Calculated properties

| crystal | symmetry | method | remark | ω_max(Γ) [cm⁻¹] | lab value |
|---|---|---|---|---|---|
| rock-salt calcium monoselenide | - | rVV10 | without LO-TO splitting | 175 | highest zone-centre phonon 168 cm⁻¹ (single crystal, infrared reflection) |
| Ta3N5 | Cmcm | vdW-DF-cx | without LO-TO splitting | 885 | Ta3N5 (orthorhombic Ta3N5, Cmcm): highest zone-centre phonon 910 cm⁻¹ (film, 300 K, Raman spectroscopy) |
| ferroelectric sodium nitrite | - | PET-OMAD, harmonic, on a structure that the potential relaxed and DFT didn't | without LO-TO splitting | 1344 | highest zone-centre phonon 1327 cm⁻¹ (powder, Raman) |
| rock-salt CaS | Fm-3m | PET-OMAD, harmonic, on a structure that the potential relaxed and DFT didn't | without LO-TO splitting | 230 | highest zone-centre phonon 229 cm⁻¹ (single crystal, infrared reflection) |
| 1T-TiSe2 | P-3m1 | OFR2 | without LO-TO splitting | 302 | - |
| perovskite potassium copper trifluoride | I4/mcm | BEEF-vdW | without LO-TO splitting | 444 | - |
| tetragonal bismuthyl iodide | - | PBE0 | without LO-TO splitting | 472 | - |
| NiO | Fm-3m | r2SCAN+rVV10 | without LO-TO splitting | 396 | highest zone-centre phonon 399 cm⁻¹ (at room temperature, by infrared reflectivity, on a single crystal) |
| rock-salt muriate of potash | Fm-3m | rVV10 | without LO-TO splitting | 154 | highest zone-centre phonon 145.4 cm⁻¹ |
| rock-salt EuTe | Fm-3m | r2SCAN meta-GGA | without LO-TO splitting | 110 | EuTe (Fm-3m): highest zone-centre phonon 110 cm⁻¹ (at 5 K, by far-infrared transmission, on a film) |
| rock-salt sodium bromide | - | BEEF-vdW | without LO-TO splitting | 128 | NaBr (Fm-3m): highest zone-centre phonon 135 cm⁻¹ (film, far-infrared transmission) |
| cubic BAs | F-43m | AM05 | without LO-TO splitting | 691 | highest zone-centre phonon 698 cm⁻¹ (zinc blende, single crystal, 294 K, Raman spectroscopy) |